Simulation summary

- Ca2 Nb1 O6 Ti1 [P4/mmm, No. 123]: MACE-MPA-0 (machine-learned potential) volume 12.5 Å³ per atom
- Al1 Ga1 S2 Te1 [Imm2, No. 44], iodine substitutional on tellurium (next to 2 Ga), sublattice concentration 1/6: PBEsol substitution energy 0.80 eV
- gallium(III) phosphide (GaP), (10-10) film, ≈10 Å thick, P → Sb substitution at the outermost P sites: AM05 (remark: doubtful) work function 3.59 eV
- boron nitride (BN) [P$\bar{6}$m2, No. 187], sulfur substitutional on nitrogen (site 1 of 2), sublattice concentration 1/18: r2SCAN (remark: doubtful: it includes the strain energy of another functional's geometry) substitution energy 7.20 eV
- TiSi2, (001) film, about 7 Å thick, with Sn for the outermost Si: PBE work function 4.04 eV
- (11$\bar{2}$0)-oriented 2H-ScCuO$_{2}$ surface, t$_{film}$ = 4.8 Å: r2SCAN ionization energy 4.15 eV
- silicon carbide (SiC) [P3m1, No. 156], antimony substitutional on silicon (site 2 of 5), sublattice concentration 1/20: PBEsol (remark: doubtful) substitution energy 4.35 eV
- Bi1 S2 Se2 V1 [Pm, No. 6], sheet, layer number N = 1: LDA (remark: doubtful) density of states within about 0.2 eV of the Fermi level 0.302 states/eV per atom
- Ba2 La1 Nb1 O6 [C2/m, No. 12]: PBE lattice constant a 10.61 Å, lattice constant b 6.138 Å, lattice constant c 6.205 Å, density 6.054 g/cm³, mean distance to the nearest neighbour 2.199 Å, β of the conventional cell 125.1 °
- B1 lead sulphide, neutral antisite sulfur on the lead sublattice, 32-atom supercell: r2SCAN net spin moment of the cell 2 μB, largest spin moment on one atom 0.598 μB
- C1 Mo2 N1 Ti2 [I$\bar{4}$m2, No. 119]: PET-OMAD-S (machine-learned potential) volume 12.3 Å³ per atom
- (11$\bar{2}$0)-oriented Ag1 Al3 Cu1 surface [P3m1, No. 156], t$_{film}$ = 8.4 Å: PBEsol surface energy 0.98 J/m²
- ytterbium dihydride (YbH$_{2}$) [Pnma, No. 62]: PBEsol volume 10.7 Å³ per atom; vs expt.: volume = 11.78 Å³/atom (diffraction)
- Ge2 S1 Se3, neutral vacant selenium site (site 3 of 3) in a sheet, 36-atom supercell: r2SCAN density of states within about 0.4 eV of the Fermi level 0.179 states/eV per atom
- (100)-oriented Mo2 Nb2 W3 surface [C2/m, No. 12], t$_{film}$ = 9.9 Å: PBEsol work function 3.94 eV
- (010)-oriented Al4 Ta1 Ti1 surface [Amm2, No. 38], t$_{film}$ = 5.9 Å: PBEsol work function 4.08 eV
- Al1 Ga1 S3 [C2/m, No. 12], neutral aluminum self-interstitial, 30-atom cell, μ$_{i}$ = μ$_{i}$(pure element): PBEsol+D3 (remark: doubtful: it includes the strain energy of another functional's geometry) formation energy 0.88 eV
- Nb5 S8 [C2/m, No. 12], sheet, layer number N = 1: PBE+D3(BJ) (remark: doubtful) density of states within about 0.2 eV of the Fermi level 0.345 states/eV per atom
- (11$\bar{2}$0)-oriented Hg1 Se1 Te1 Zn1 surface [R3m, No. 160], t$_{film}$ = 6.4 Å: LDA electron affinity 4.30 eV
- strontianite (SrCO3) [Pnma]: PBE+D3 formation energy -2.31 eV per atom; vs expt.: formation enthalpy = -1220.1 kJ/mol (298 K)
- Sb4Se2STe3 [C2/m]: PBEsol formation energy -0.18 eV per atom
- zirconium mononitride (ZrN), (10-10) film, ≈8 Å thick, Zr → Mo substitution at the outermost Zr sites: vdW-DF-C09 work function 3.64 eV
- (010)-oriented Ta1 Ti1 surface [Cmmm, No. 65], t$_{film}$ = 13.7 Å: RPBE (remark: doubtful: it includes the strain energy of another functional's geometry) surface energy 2.07 J/m²
- InGaSe2 [R3m]: LDA volume 25.3 Å³ per atom